First-principles data

At the PBEsol level, AgRu (#51) shows a calculated E_gap of 0.0 eV.
In the lab, MgZnO2 (alloy, P63mc) shows a band gap of 4.5 eV (film). At the GW (G₀W₀@PBEsol) level, MgZnO2 (Cmmm) (started as Cmmm (form 1)) shows a calculated E_gap of 3.7 eV.